Simulation summary

## Sc4Te5S (100) surface (space group C2/m)
r²SCAN+rVV10 results
electron work function: 5.00 eV

## ScPd6Bi (space group P4/mmm), V_Pd^× center, Pd-rich chemical potentials
DFT-r2SCAN results
E_f: 0.78 eV

## Er2GaS (space group Cmcm)
DFT-r2SCAN results
remark: 4f moments left out
total magnetic moment per atom: 0.00 μB per atom

## LiNiBi2 (0001) surface (space group P-3m1), spin polarisation off
DFT-r2SCAN results
surface energy per unit area: 0.46 J m-2

## Nb3AlC (space group Cmcm), interstitial Be
DFT-r2SCAN results
interstitial beryllium binding energy: -2.05 eV
ΔV on adding one Be atom: 9.9 Å3
Be-induced change in net cell magnetic moment (one atom added): 0.00 μ_B

## Ba7Fe7F34 (001) surface (space group C2/m)
DFT-r2SCAN results
surface energy per unit area: 0.55 J m-2

## CsHf2I9 (space group P2/c)
GW (G0W0@r²SCAN) results
calculated energy band gap: 3.70 eV

## sulvanite Cu3VS4 (space group P-43m), (211) surface
DFT-r2SCAN results
remark: may be polar
surface energy per unit area: 0.73 J m-2

## wurtzite CdSe (space group P63mc), (11-20) surface, atoms: as cut
DD-RSH-CAM, as a correction to r²SCAN results
IP (DD-RSH-CAM): 5.83 eV
DD-RSH-CAM electron affinity: 3.78 eV
observed: CdSe (P63mc): ionisation energy = 6.65 eV, electron affinity = 4.95 eV (approximate value)

## NbHTe2 (space group P6_3/mmc)
r²SCAN+rVV10 results
E_form: -0.55 eV per atom

## half-Heusler NbIrGe
DFT-r2SCAN results
E_form: -0.73 eV per atom

## Sr2Sc2O5 (space group C2/m), Mg on Sc's site
derived from HSE06, and from the study of a defect (r²SCAN, against HSE06's band edges) results
distance from the dopant's acceptor transition level to the nearer of the VBM and CBM: 1.06 eV

## Sm2Rh3Zn (01-12) surface (space group R-3m)
DFT-r2SCAN results
electron work function: 3.50 eV

## MnZn5 (space group Cmmm)
DFT-r2SCAN results
D_calc: 7.57 g/cm^3
decomposition energy ΔE_d (compound minus competing phases): 8 meV atom⁻¹
cohesive energy (E_coh): 1.82 eV per atom
Fermi-level density of states: 0.30 per eV per atom

## CeTc4P2 (space group P42/mnm), (110) surface
PET-MAD, on structures that it relaxed and DFT didn't results
remark: on the Tc side of (110), next to Tc
E_ads(dissociated H2, adjacent fragments, MLIP//MLIP): -1.56 eV

## SrZrN2 (space group R-3m), V_N^× center
DFT-r2SCAN results
remark: unsure
change in total supercell magnetisation on introducing a vacancy: 0.00 μ_B

## hexagonal SrNiO3 (space group P6_3/mmc), temperature: 300
self-consistent phonons (a learned potential corrected by r²SCAN+U, on DFT's structure as the potential relaxed it when warm) results
SCPH anharmonicity parameter σ at room temperature with an r2SCAN+U-corrected interatomic potential and no zero-point fluctuations: 0.21

## Zn3TeSe2 (space group Cc)
DFT-HSE06 results
calculated lowest direct bandgap: 2.20 eV

## SmSb3Se6 (space group P2_1/m)
r²SCAN+rVV10 results
V/N: 26.8 A^3/atom

## Ta3Fe3AlSi5 (space group Immm), (010) surface
DFT-r2SCAN results
surface energy per unit area: 2.29 J m-2

## Mg2HgF6 (space group P4_2/mnm)
DFT-HSE06 results
calculated energy band gap: 4.82 eV

## Li3Ag3Sn (21-30) surface (space group P6_3/m)
r²SCAN+rVV10 results
electron work function: 3.44 eV

## NaSr2 (space group C2/m)
DFT-r2SCAN results
total magnetic moment per atom: 0.00 μB per atom

## Pb18TiSiO22 (112) surface (space group I4)
r²SCAN+rVV10 results
remark: may be polar
surface energy per unit area: 0.59 J m-2

## Ca3Cr2Si3O12 (space group Ia-3d)
r²SCAN+U results
V/N: 10.8 A^3/atom
observed: volume = 10.79 Å³/atom (diffraction)

## Mn2FeTaO6 (space group R3)
r²SCAN+U results
specific capacity Q at full Li insertion: 60 mAh/g

## In5Bi3 (space group I4/mcm)
DFT-PBEsol results
E_form: 0.02 eV per atom

## KCu2TaSe4 (space group Ama2)
r²SCAN+rVV10 results
V/N: 25.3 A^3/atom
observed: volume = 25.52 Å³/atom (diffraction)

## Sc3Se (010) surface (space group Cmcm)
DFT-r2SCAN results
electron work function: 3.49 eV

## TaMo2Be2 (space group P4/mbm)
DFT-r2SCAN results
V/N: 12.9 A^3/atom

## MgZr4N5 (space group I4/m), interstitial S
DFT-r2SCAN results
remark: with one N atom pushed out of its site, with the framework broken
interstitial sulfur binding energy: -4.54 eV

## Cs7SrPd4I24 (space group Fmm2)
HSEsol results
total magnetic moment per atom: 0.03 μB per atom